Simulation summary

At the r²SCAN level, orthorhombic Ti5Cu (131) in Cmmm, #65 (remark: on (131), next to Ti) shows a dissociative adsorption barrier of gas-phase CH4 (r2SCAN) of 0.193 eV, a DFT-r2SCAN transition-state energy for bond cleavage in CH4 of 0.19 eV and a r2SCAN final-state (FS) energy of CH4 split into neighbouring adsorbates of -1.50 eV.
At the GGA-PBEsol level, orthorhombic ScNiP (112) in Pnma, #62 (no spin) shows a surface energy γ of 1.85 J m-2.
At the r²SCAN level, BaCa3Pb2O8 in Pm shows a formation energy of -2.29 eV per atom.
At the r²SCAN level, rhombohedral TiSn15S32 (10-11) in R-3m, #166 shows a surface energy γ of 0.40 J m-2.
According to r²SCAN, a neutral N vacancy in Sc2HfTaN4 in P-6m2 (N-rich) has a ΔEf of 3.71 eV.
According to r²SCAN, tetragonal Hf3Tl (101) in I4/mmm, #139 has an electron work function of 4.16 eV.
At the r²SCAN level, hexagonal praseodymium(III) oxide shows a formation energy of -3.58 eV per atom. In the lab, Pr2O3 (P-3m1) shows a formation enthalpy of -1810 kJ/mol (powder, 298 K, solution calorimetry).
At the optB86b-vdW level, rhombohedral Pb3Bi2Se6 in R-3m, #166 shows a formation energy of -0.48 eV per atom.
According to r²SCAN, Ca8Zr3OsO16 in C2/m has an average volume per atom of 13.0 Å³ per atom.
According to r²SCAN, rhombohedral La2Au17 (01-11) in R-3m, #166 has a surface energy γ of 0.87 J m-2.
At the r2SCAN+rVV10 level, triclinic AgCd7Sn8Sb8As8 in P1, #1 shows a modulus of rigidity of 18 GPa and a modulus of elasticity of 49 GPa.
According to r²SCAN, Li at infinite dilution in orthorhombic LiHf24Si15 in Imm2, #44 (remark: with the Li on Hf) has a dopant heat of solution ΔH_sol of 0.75 eV, a dopant ΔH_sol at saturation of 0.82 eV, a ΔV per solute atom of -2.8 Å^3 and a binding energy of the impurity-vacancy pair of 0.45 eV.
According to r2SCAN+rVV10, the (101) surface of CaB4 in P4/mbm has an electron work function of 4.11 eV.
At the r²SCAN level, tetragonal Ba3SnO5 in P4/ncc, #130 shows a net spin moment of 0.00 μB/atom.
At the r2SCAN+rVV10 level, hexagonal MgAu2Ga in P63/mmc, #194 shows a net spin moment of 0.00 μB/atom.
According to r²SCAN, the (111) surface of Ba2BiTaO6 in C2/m has a surface energy γ of 0.56 J m-2.
At the r²SCAN level, the (11-22) surface of alpha-Ti in P63/mmc shows a surface energy γ of 2.27 J m-2. Experimentally, Ti (P63/mmc) has a mean surface energy of 1.7 J/m².
According to r²SCAN, rhombohedral Fe6Ga (02-27) in R-3m, #166 has a surface energy γ of 2.32 J m-2.
At the r²SCAN level, Ge at infinite dilution in tetragonal V2FeB2 in P4/mbm, #127 shows a Ge solution energy E_sol of 1.09 eV, an E_sol(Ge) at the solubility limit of 1.64 eV and a relaxation volume of the Ge solute of 2.5 Å^3.
According to r²SCAN, Na2SnTeO6 in P21/c has a net spin moment of 0.00 μB/atom.
According to r²SCAN, triclinic Ba3Fe3N5 (01-2) in P-1, #2 has an electron work function of 1.47 eV.
According to r²SCAN, hexagonal Mn2V3O8 in P63mc, #186 has a bulk modulus B0 of 148 GPa.
At the the study of a defect (r2SCAN, against HSE06's band edges) level, Al_i in rhombohedral HgCdSeS in R3m, #160 shows a defect formation energy E_f (EF at midgap, most favorable chemical potentials) of 0.53 eV and an energy to form the interstitial from its elemental reservoir at a mid-gap Fermi level of -1.81 eV.
At the GGA-PBEsol level, Zr4TlC3 in P63/mmc shows an average volume per atom of 15.4 Å³ per atom.